Calculations on γ-caesium lead iodide (Pnma) with HSE12 yield a calculated lowest direct bandgap of 3.557 eV.
With HISS, we obtain for CdZnSSe (Pmn21) a calculated lowest direct bandgap of 2.661 eV. Measurements on Cd0.5Zn0.5S0.5Se0.5 (wurtzite, P63mc) find a band gap of 2.43 eV (film, 300 K, optical transmission).
Calculations on Hf2ZrTiSe8 (P2) with HSE06+D3 yield a calculated lowest direct bandgap of 0.922 eV.
With DFT (PBEsol), we obtain for the (001) surface of Sc2InN3 (P4/nmm) (13.6 Å film) (remark: doubtful: the gap is so narrow that the bands may be crossed or inverted) a calculated lowest direct bandgap of 0.163 eV.
Calculations on the (11-20) surface of PbS (P63/mmc) (8.1 Å film) with HSEsol yield a calculated lowest direct bandgap of 1.611 eV. Experimentally, bulk PbS (rocksalt, Fm-3m) has a smallest direct gap of 0.41 eV (300 K, direct).
Calculations on the (010) surface plane of SnCuSbSe3 (P2_1/m) (4.0 Å film) with HSE12s yield a calculated lowest direct bandgap of 1.580 eV.
With HISS, we obtain for the (11-20) surface plane of AuK2Cs3As2 (R-3m) (11.9 Å film) a calculated lowest direct bandgap of 0.828 eV.
Calculations on the (100) surface plane of Sn5SSe4 (C2/m) (12.1 Å film) with HSE06 hybrid DFT yield a calculated lowest direct bandgap of 1.204 eV.
Calculations on InLiK2As2 (Cmce) with HSE12s yield a calculated lowest direct bandgap of 1.379 eV.
With HSE06 hybrid DFT, we obtain for the (110) surface of Sc2InAlN4 (P4mm) (4.5 Å film) a calculated lowest direct bandgap of 2.541 eV.
With HSE06 hybrid DFT, we obtain for Bi3SbS6 (Cmc2_1) a calculated lowest direct bandgap of 2.040 eV.
With HSEsol, we obtain for the (100) surface plane of La5PSb4 (I4/mmm) (9.0 Å film) a calculated lowest direct bandgap of 0.636 eV.
With mBEEF, we obtain for the (010) surface of SrTeF6 (C2/m) (9.5 Å film) a calculated lowest direct bandgap of 3.408 eV.
With HSEsol, we obtain for Cd3S2Se (Cc) a calculated lowest direct bandgap of 1.801 eV.
Calculations on the (11-20) surface plane of rubidium hexafluorobismuthate (RbBiF6) (R-3) (15.7 Å film) with HSE06 hybrid DFT yield a calculated lowest direct bandgap of 5.316 eV.
With HISS, we obtain for the (001) surface of KGaH2 (Cmcm) (18.0 Å film) (remark: doubtful: the gap is so narrow that the bands may be crossed or inverted) a calculated lowest direct bandgap of 0.288 eV.
With HISS+SOC, we obtain for the (100) surface plane of PbCs2Br4 (C2/m) (12.5 Å film) a calculated lowest direct bandgap of 3.852 eV.
Calculations on the (010) surface plane of Ga2InAs2Sb (Cm) (4.2 Å film) with DFT (PBEsol) yield a calculated lowest direct bandgap of 1.539 eV.
Calculations on the (11-20) surface plane of CuMgNaF6 (P312) (5.1 Å film) with HSE06 hybrid DFT (remark: doubtful: the run may have ended in a false, metastable or unconverged electronic or spin state) yield a calculated lowest direct bandgap of 2.529 eV and a highest spin magnetic moment among all atomic sites of 0.069 μB.
Calculations on a sheet of In2TeSe (P-3m1) (1 layer) with GW (G₀W₀@HSE06) yield a calculated lowest direct bandgap of 2.635 eV.
Calculations on the (010) surface plane of La3NPBi (P2_1/m) (8.6 Å film) with optPBE-vdW yield a calculated lowest direct bandgap of 0.578 eV.
With DFT (PBEsol), we obtain for the (010) surface plane of Hg4CdS5 (Cm) (4.2 Å film) a calculated lowest direct bandgap of 1.336 eV.
With HSE06 hybrid DFT, we obtain for BiPbCsCl6 (P312) a calculated lowest direct bandgap of 4.403 eV.
Calculations on a two-dimensional (2D) nanosheet of Bi2CaS4 (R-3m) (1 layer) with vdW-DF2 yield a calculated lowest direct bandgap of 1.861 eV.